Simulation summary

Formula & Symmetry & Case & Functional & Remark & V/N [Å3/atom] & experiment \\
\hline
rock-salt GaN & Fm-3m & +4.5% biaxial strain in the (110) plane & HSE06 & - & 10.0 & unstrained GaN (P63mc): volume 11.52 Å³/atom (diffraction) \\
Ti$_3$NbN$_4$ & No. 139 & - & HISS & - & 9.5 & - \\
In$_4$N$_2$PSb & No. 156 & -2% biaxial strain in the (0001) plane & HSE06 & - & 21.4 & - \\
LaScCN2O2 & P3m1 & - & PBEsol & - & 13.9 & - \\
VW$_2$C$_2$N & No. 38 & - & PET-OMAD-S (machine-learned potential) & - & 9.7 & - \\
Ga$_2$Al$_2$P$_3$Sb & No. 160 & - & PET-MAD-S 1.6 (machine-learned potential) & - & 22.4 & - \\
Hf$_2$V$_3$Mn & No. 166 & - & AM05 & - & 15.1 & - \\
hexagonal Mg$_3$BN$_3$ & - & -0.75% biaxial strain in the (0001) plane & PBEsol & - & 12.2 & unstrained Mg3BN3 (P63/mmc): volume 12.46 Å³/atom (diffraction) \\
ZrNbV$_4$ & No. 216 & -0.5% uniaxial strain along [111] & PBEsol & - & 15.3 & - \\
Sc3Bi2Se & Immm & - & r²SCAN+SOC & - & 24.8 & - \\
In$_2$GaBSb$_2$P$_2$ & No. 25 & - & HISS & - & 23.9 & - \\
CuSn$_2$As$_3$ & No. 9 & - & PBEsol & - & 25.3 & - \\
La$_2$CdCuSi$_2$ & No. 187 & - & MS-PBEl & - & 23.2 & - \\
RbAsS2 & Cc & +2% biaxial strain in the (010) plane & SCAN+rVV10 & - & 31.7 & - \\
Sr$_4$SnTe$_5$ & No. 139 & -1.5% uniaxial strain along [001] & PBEsol & - & 34.7 & - \\
Y$_2$Cu$_2$Sn$_2$Se$_5$S & No. 1 & - & BEEF-vdW & - & 25.0 & - \\
YRhAl5 & P4/mmm & - & MACE-MPA-0 (machine-learned potential) & - & 18.1 & - \\
Fe$_2$Pd & No. 65 & - & r2SCAN & doubtful: it relaxed to a cell whose proportions differ from the given one's by over 8% & 13.3 & - \\
HgCdSe$_2$ & No. 160 & - & MACE-MPA-0 (machine-learned potential) & - & 30.7 & - \\
Cu$_2$HgSiS$_4$ & No. 121 & - & PBEsol & - & 18.8 & - \\
FrCsAgInCl$_6$ & No. 216 & - & PET-MAD-S 1.6 (machine-learned potential) & - & 29.1 & - \\
IrIn$_2$ & No. 12 & +4.5% biaxial strain in the (001) plane & PBEsol & - & 20.5 & - \\
Al2Nb4MoW5 & Cm & - & PBEsol & - & 16.1 & - \\
YRuPO & No. 129 & - & rSCAN & - & 15.5 & - \\
TiNbC2 & Pmm2 & - & r2SCAN & - & 11.2 & - \\
Mg$_2$AgGaTe$_4$ & No. 121 & +4.5% uniaxial strain along [001] & LDA & - & 31.0 & - \\
ScIr$_2$Ga & No. 225 & -1% biaxial strain in the (110) plane & PBEsol & - & 14.6 & - \\
YCuAu$_2$ & No. 123 & - & TM & - & 18.5 & - \\
Cd$_4$MgS$_4$Se & No. 160 & - & PET-OMAD-S (machine-learned potential) & - & 24.9 & - \\
Ru$_2$Ga$_3$ & No. 139 & - & rev-vdW-DF2 & - & 14.0 & - \\
MgPdZn$_2$ & No. 139 & - & PBEsol & - & 14.6 & - \\
Y$_2$SSe$_2$ & No. 71 & +1.5% biaxial strain in the (100) plane & PET-OMAD-S (machine-learned potential) & - & 27.4 & - \\